When cubic Ca₂O₆SnTi (Fm3̄m) (lattice fixed to that of Sr₂TiSnO₆) is calculated with GGA-PBE, the theoretical band gap Eg is 3.10 eV.
We ran PBE+D3(BJ) on simple cubic arsenic and found that its mass per unit volume is 6.404 g/cm^3, its mean nearest-neighbour distance is 2.688 Å, its a-axis length is 2.688 Å and its minimum pair distance r_min around As sites is 2.688 Å. When As (α, R-3m) is measured, the density is 5.727 g/cm³ (293 K).
We ran GGA-PBEsol on ZnMn2Se4 (Fd-3m) and found that its N(E) within ~0.4 eV of EF is 0.443 states/eV per atom, its spin polarization near the Fermi level is 58.32 % and its maximum site-projected spin moment is 3.709 μB.
When tetragonal Al₈Cu₂NiTi (P422) ((110) plane strained biaxially by -2.4%) is calculated with SevenNet-l3i5 (machine-learned potential), the E(ε) − E(0) is 5.783 meV per atom and the average in-plane normal stress (+ tensile, − compressive) is -2.541 GPa.
We ran GGA-PBEsol on orthorhombic N₂SnTi (Ima2) and found that its effective mass of electrons is 0.50 mₑ.
When monoclinic LuO₈Ta₂Y (C2) ([010] axis strained uniaxially by +2%) is calculated with r²SCAN, the volume is 12.3 Å^3/atom.
When Cs2SiF6 (Fm-3m) (at 10 GPa) is calculated with GGA-PBEsol, the volume is 14.9 Å^3/atom. Experiment gives Cs2SiF6 (Fm-3m) at ambient pressure a volume of 19.52 Å³/atom (diffraction).
We ran LDA (VWN) on CuPt-ordered AsGa₂P (R3m) ((0001) plane strained biaxially by -1%) and found that its theoretical band gap Eg is 0.90 eV. When unstrained GaP0.5As0.5 (alloy, F-43m) is measured, the band gap is 2.05 eV.